γ-TeO2 (space group #19), -3.6% [100] uniaxial strain by r2SCAN meta-GGA → V/N 15.4 A^3/atom; vs lab value: unstrained TeO2 (P212121): volume = 15.23 Å³/atom (diffraction)
SrThCl6 (space group #148) by PET-MAD-S 1.6 (machine-learned potential) → V/N 32.9 A^3/atom
Ba4Sr2Te3S3 (space group Cm) by DFT (PBEsol) → V/N 34.8 A^3/atom
Ni5SnSb (space group #123) by r2SCAN+SOC → V/N 13.9 A^3/atom
LiTaRuGe (space group F-43m) by r2SCAN meta-GGA → V/N 14.1 A^3/atom
HfTa3Si2 (space group #42) by mBEEF → V/N 16.1 A^3/atom
Sr2GeO4 (space group #14) by PBEsol+D3(BJ) → V/N 14.3 A^3/atom
CaZnAsN (space group #129) by DFT-LDA → V/N 16.4 A^3/atom
Mg4IrAuIn2 (space group #187) by DFT (PBEsol) → V/N 19.8 A^3/atom
CsGaSe2 (space group #15) by SCAN+rVV10 → V/N 33.4 A^3/atom
CdIn2GeO6 (space group #148) by r2SCAN meta-GGA → V/N 12.1 A^3/atom
Lu2ScBiO6 (space group #146) by r2SCAN meta-GGA → V/N 13.8 A^3/atom